DFT results

Crystal, Symmetry, System, experiment, Functional, Remark, Maximum zone-center phonon frequency (no LO-TO splitting) [cm-1]
AlBAs2, "R3m, rhombohedral", external pressure of 15 GPa, -, DFT-r2SCAN, without LO-TO splitting, 735
BaLaAuO4, I4mm, -, -, DFT-PBEsol, without LO-TO splitting, 722
Ti3MoCuNi, "I4/mmm, tetragonal", -, -, DFT-r2SCAN, without LO-TO splitting, 291
Al5PAsSb3, R3m, -, -, DFT-PBEsol, without LO-TO splitting, 420
LuInN2, "I41/amd, tetragonal", -, -, DFT (LDA), without LO-TO splitting, 515
AlSc4Zr, "P4/mmm, tetragonal", -, -, DFT-PBEsol, without LO-TO splitting, 283
LaPtSiN, "P4/nmm, tetragonal", -, -, DFT-PBEsol, without LO-TO splitting, 814
Mn2Fe2Ni, "I4mm, tetragonal", +1% uniaxial strain parallel to [001], -, MEAM (force field), without LO-TO splitting, 248
Ti2Cr, "Cmcm, orthorhombic", -, -, DFT-HSE06, without LO-TO splitting, 325
BaTi2P2, I4/mmm, -, -, DFT-PBEsol, without LO-TO splitting, 379
Sc2In2AlN5, "R-3m, rhombohedral", -, -, DFT-r2SCAN, without LO-TO splitting, 683
Zr2GaP, Cmcm, -, -, DFT-PBEsol, without LO-TO splitting, 406
Ga4AlN2As3, "R3m, rhombohedral", +0.5% biaxial strain parallel to (0001), -, DFT-PBEsol, without LO-TO splitting, 678
Hg5Se4Te, "R3m, rhombohedral", -2.4% uniaxial strain parallel to [0001], -, Stillinger-Weber (force field), without LO-TO splitting, 215
Hf4Ru, I4/m, -, -, DFT-PBEsol, without LO-TO splitting, 164
VSe2, "R3m, rhombohedral", -, -, rVV10, without LO-TO splitting, 317
Na4H2O2BrCl, "Pm, monoclinic", -, -, PET-OMat-S (machine-learned potential), without LO-TO splitting, 3684
Hf2TiTe6, C2/m, -, -, rVV10, without LO-TO splitting, 220
YNi2Ge, "R-3m, rhombohedral", -, -, SevenNet-l3i5 (machine-learned potential), without LO-TO splitting, 254
CaGa2O4, "P21/m, monoclinic", -, -, MACE-MPA-0 (machine-learned potential), without LO-TO splitting, 613
In4AlSb5, I-4m2, +2.25% shear strain between [110] and [001], -, PBEsol+D3(BJ), without LO-TO splitting, 315
zinc-blende BeSe, F-43m, "+2.4% biaxial strain in the (111) plane, other dimensions held", "BeSe (F-43m): highest zone-centre phonon 501 cm⁻¹ (film, Raman scattering)", SevenNet-l3i5 (machine-learned potential), without LO-TO splitting, 450
Cu2MnSiS3Te, "Cm, monoclinic", -, -, DFT-PBEsol, not the ground state; without LO-TO splitting, 471
MgZn2F6, "P-31m, trigonal", -, -, DFT-r2SCAN, without LO-TO splitting, 481
Zr2Co, I4/mcm, -, -, MACE-MPA-0 (machine-learned potential), without LO-TO splitting, 178
Lu6NbO12, R-3, -, -, MACE-MPA-0 (machine-learned potential), without LO-TO splitting, 720
Hf2ZrAl3, Cmmm, on the lattice of Hf2ZrIn3, -, PET-OMat-S (machine-learned potential), without LO-TO splitting, 223
Y2TiInN, "P4/mmm, tetragonal", -, -, DFT-PBEsol, without LO-TO splitting, 470
MgCd2O3, "P-3m1, trigonal", -0.75% biaxial strain parallel to (0001), -, DFT-r2SCAN, without LO-TO splitting, 529
Zr3S4Te2, P-3m1, +0.5% biaxial strain in the (0001) plane, -, rVV10, without LO-TO splitting, 301
InGa3PBi3, "P3m1, trigonal", -, -, DFT-PBEsol, without LO-TO splitting, 295
MgSnO3, P21/m, -1.5% biaxial strain in the (001) plane, -, r²SCAN+D3(BJ), without LO-TO splitting, 781